DFT results

crystal  symmetry  system  expt.  method  remark  result
LuInSb2O8  Cm, No. 8  -  -  DFT-r2SCAN  without LO-TO splitting  highest-frequency Γ mode without LO–TO splitting 869 cm-1
ZnMg3S3Se  R3m, No. 160  +1.5% biaxial strain parallel to (11-20), zero out-of-plane strain  -  DFT-r2SCAN  -  lowest optical-branch frequency at the BZ center (negative for an imaginary mode) 46.14 cm-1; mean high-frequency relative permittivity 4.283; zero-frequency electronic refractive index (directional average) 2.070
KSnSe3  P-1, No. 2  -  -  rev-vdW-DF2  doubtful: it includes the strain energy of another functional's geometry  ΔH_f -0.63 eV atom⁻¹
Sn3GeO8  Pmmm  -  -  DFT-PBEsol  -  lowest optical-branch frequency at the BZ center (negative for an imaginary mode) 84.54 cm-1
A15 Nb3Ir  -  +0.5% (001) biaxial strain  unstrained Nb3Ir (Pm-3n): volume = 16.92 Å³/atom (diffraction)  DFT-PBEsol  -  cell volume per atom 16.8 A^3/atom
Pd3Pt5  Amm2, No. 38  -  -  EAM (force field)  -  cell volume per atom 15.0 A^3/atom
Sb4S5  P21  at 1 GPa  -  MACE-MPA-0+D3(BJ) (machine-learned potential)  doubtful: it relaxed to a cell whose proportions differ from the given one's by over 8%  cell volume per atom 25.2 A^3/atom
Zr3TaC2N2  R-3m  -3% biaxial strain in the (0001) plane  -  PET-OMat-S (machine-learned potential)  -  cell volume per atom 11.7 A^3/atom
lithium niobate-type TiFeO3  -  -  -  DFT-r2SCAN  -  net spin moment 0.00 μB/atom
NaAgC2  P4/mmm  -  -  MACE-MPA-0 (machine-learned potential)  -  bulk modulus B 36 GPa
Y2RuSi  Amm2, No. 38  -  -  PET-OMAD-S (machine-learned potential)  -  cell volume per atom 21.2 A^3/atom
MgGeP2O8  C2/m, No. 12  +1% axial strain in the [001] direction  -  DFT-PBEsol  -  strain-induced change in total energy 0.349 meV per atom; σ (uniaxial, tension positive) 1.056 GPa
Pt2IrAg  Pmmm, No. 47  -  -  DFT-PBEsol  -  bulk modulus B 251 GPa
C4F12P2  P-1, No. 2  under an applied pressure of 1 GPa  -  HSE06+D3(BJ)  without LO-TO splitting  highest-frequency Γ mode without LO–TO splitting 1238 cm-1
Bi2Sb2SSeTe4  Cm, No. 8  +2% axial strain in the [001] direction  -  HSE06+D3(BJ)  -  theoretical band gap 0.70 eV
AgAlSSe  Pm  -  -  HSE06+D3(BJ)  -  cell volume per atom 21.5 A^3/atom
Cd4Co  I4/m  +2.25% biaxial strain in the (001) plane, other dimensions held  -  DFT-r2SCAN  doubtful  near-Fermi-level density of states (DOS, window half-width ≈ 0.2 eV) 0.380 states/eV per atom; strain-induced change in total energy -3.628 meV per atom; average in-plane normal stress (+ tensile, − compressive) -0.857 GPa
Ta2Nb2V2AsP5  Cm, No. 8  -  -  SevenNet-0 (machine-learned potential)  -  Hill shear modulus 61.11 GPa; VRH Young's modulus 163.0 GPa; max. Γ phonon freq. (computed cell) 352.0 cm-1; mixing energy relative to Ta2Nb4AsP5 and Ta2V4AsP5 in the Cm structure 0.702 meV per atom; Voigt-Reuss-Hill Poisson ratio ν_VRH 0.334; polycrystalline P-wave velocity 5.582 km s⁻¹
δ-Pd2Al3  P-3m1  -  -  AM05  -  near-Fermi-level density of states (DOS, window half-width ≈ 0.2 eV) 0.234 states/eV per atom
V4GaSiC2  P-6m2  -  -  RPA@r2SCAN  -  ΔH_f -0.55 eV atom⁻¹
CaSc2ZrO6  R3  +2.4% shear strain between [11-20] and [0001]  -  DFT-PBEsol  -  strain-induced change in total energy 1.578 meV per atom; τ 1.709 GPa
YScCu4  C2/m, No. 12  -  -  PET-OMat-S (machine-learned potential)  -  lowest optical-branch frequency at the BZ center (negative for an imaginary mode) 88.01 cm-1
ZrIr2Zn  Fm-3m, No. 225  -  -  DFT-HSE06  -  theoretical band gap 0.00 eV
ordered Mg0.5Hg0.5O  R-3m, No. 166  -1% axial strain in the [1-100] direction  -  DFT-PBEsol  -  lowest optical-branch frequency at the BZ center (negative for an imaginary mode) 128.4 cm-1
Sr2Al2Si2P5N  P1, No. 1  -  -  DFT-r2SCAN  -  calculated density 3.023 g cm⁻³; mean nearest-neighbour distance 2.213 Å; unit cell dimension a 6.074 Å; lattice parameter b 6.625 Å; c-axis lattice parameter 6.884 Å; mean N–neighbor distance (2 nearest neighbors) 1.785 Å
Al2SiSe  I-42d, No. 122  -  -  DFT-r2SCAN  -  conduction-band effective mass 0.36 m₀
Ce2Rh  R-3m  -  -  DFT-PBEsol  -  theoretical band gap 0.00 eV
cubic titanium trialuminide  -  +1% axial strain in the [110] direction  -  HSE12s  -  cell volume per atom 15.5 A^3/atom
Ag2SiS3  Cc, No. 9  -2% axial strain in the [010] direction  -  MS0  -  strain-induced change in total energy 1.617 meV per atom; σ (uniaxial, tension positive) -1.142 GPa
CaPtN  P4_2/mmc, No. 131  +1.5% (110) biaxial strain  -  PET-MAD-S 1.6 (machine-learned potential)  -  lowest optical-branch frequency at the BZ center (negative for an imaginary mode) 52.04 cm-1
LiBiH6  P312, No. 149  -  -  HISS+SOC  without LO-TO splitting  highest-frequency Γ mode without LO–TO splitting 1712 cm-1
K2Ag2TiSe4  C222, No. 21  -  -  r2SCAN+rVV10  -  ΔH_f -1.04 eV atom⁻¹